DFT results

- TiNbVN$_3$ [Imm2]: PET-OMat-S (machine-learned potential) mean atomic volume 9.9 Å³ per atom
- Mg$_4$ZnCdO$_6$ [Pm], +1% biaxial strain in the (001) plane: MACE-MPA-0 (machine-learned potential) mean atomic volume 10.6 Å³ per atom
- HfSi$_2$N$_4$ [R3m], -2% biaxial strain in the (11-20) plane: MACE-MPA-0 (machine-learned potential) mean atomic volume 10.2 Å³ per atom
- Pb$_3$C$_2$Ge [P3m1], at 3 GPa: DFT (r2SCAN) mean atomic volume 21.7 Å³ per atom
- NiFe [Pm$\bar{3}$m]: DFT-PBE mean atomic volume 11.6 Å³ per atom; vs lab value: NiFe (P4/mmm): volume 11.49 Å³/atom (diffraction)
- Pb$_2$HfSnO$_6$ [P4/mmm]: DFT-PBEsol mean atomic volume 13.7 Å³ per atom
- SnSiO4 [P2], +1.5% uniaxial strain along [100]: rigid-ion Morse (force field) mean atomic volume 14.8 Å³ per atom
- Cu$_2$GaAlO$_4$ [C2/m]: DFT (r2SCAN) mean atomic volume 10.4 Å³ per atom